Gd3CCl3 (I4132): theory against experiment

Volume: calculated: r2SCAN meta-GGA 22.44 Å³/atom | experiment: 22.09 Å³/atom (diffraction)